ferroelectric sodium nitrite was studied in optB86b-vdW, where its lattice parameter a equals 3.504 Å, its cell parameter along the b axis equals 5.436 Å and its c-axis lattice parameter equals 5.539 Å. In experiments on it, a = 3.665, b = 5.358, c = 5.67 Å (diffraction, on the paper's own axes).
LaPO4 (space group P21/c) was studied in PET-OMat, Reuss's bound at 300 K, on a structure that the potential relaxed and DFT didn't, where its bulk elastic modulus equals 94 GPa. In the lab, LaPO4 (P21/c) shows a bulk modulus of 99 GPa (monazite).
pyrite-type PtSb2 (space group Pa-3) was studied in vdW-DF3-opt2, where its bulk elastic modulus equals 110 GPa.
tetragonal InPS$_{4}$ (space group I$\bar{4}$) was studied in BLYP, where its lattice parameter a equals 6.065 Å and its c-axis lattice parameter equals 9.395 Å. Experimentally, InPS4 (I-4) has a = 5.6 Å (tetragonal).
CsCl-type YCu was studied in optB86b-vdW, where its E$_{f}$ equals -0.28 eV atom⁻¹. Measurements on YCu (Pm-3m) find a formation enthalpy of -39 kJ/mol, or -0.2 eV/atom.
orthorhombic CaNb$_{2}$O$_{6}$ (calcium metaniobate) (space group Pbcn) was studied in r2SCAN+rVV10, where its mean atomic volume equals 12.4 Å^3/atom. As measured, it has a volume of 12.41 Å³/atom (diffraction).
trigonal MgBr$_{2}$ (magnesium bromide) (space group P$\bar{3}$m1) was studied in PBEsol, where its computed energy band gap equals 4.42 eV. Experiment gives MgBr2 (P-3m1) a band gap of 8.2 eV.
chalcopyrite copper aluminum disulfide (r²SCAN-relaxed geometry) was studied in an optimally tuned hybrid with spin-orbit coupling, where its computed minimum direct band gap equals 3.53 eV. Experiment gives it a band gap of 3.5 eV (chalcopyrite).
Within revPBE+D3, double perovskite cesium sodium iron chloride (space group Fm$\bar{3}$m) is found to have a computed energy band gap of 0.93 eV. Experimentally, Cs2NaFeCl6 (Fm-3m) has an optical gap of 2.1 eV (roughly, at room temperature, by optical absorption and photoluminescence, on a single crystal).
bixbyite In2O3 (space group Ia-3) was studied in HSEsol, where its shear modulus (isotropic average) equals 69.1 GPa, its polycrystalline elastic modulus E equals 184 GPa, its Poisson's ratio (polycrystalline average) equals 0.333, its C11 equals 273 GPa, its C12 equals 138 GPa and its C13 equals 138 GPa. Experimentally, In2O3 (phase not stated) has a Young's modulus of 160.03 GPa (film, 298 K, crystallised by plasma bombardment at -800 V bias, on glass, 30 nm indentation depth, nanoindentation).
Mg4Nb2O9 (space group P-3c1) was studied in revPBE, where its ε(0) equals 15.5. When it is measured, the static permittivity is 12.4 (powder, microwave dielectric measurement).
cubic EuB$_{6}$ (europium hexaboride) (space group Pm$\bar{3}$m) was studied in revPBE, where its shear modulus (isotropic average) equals 103 GPa, its polycrystalline elastic modulus E equals 250 GPa, its Poisson's ratio (polycrystalline average) equals 0.216, its C11 equals 421 GPa, its C12 equals 9.3 GPa and its C13 equals 9.3 GPa. Measurements on it find a C11 of 415 GPa (single crystal, 200 K, ultrasonic) and a C12 of 42 GPa (single crystal, 200 K, ultrasonic).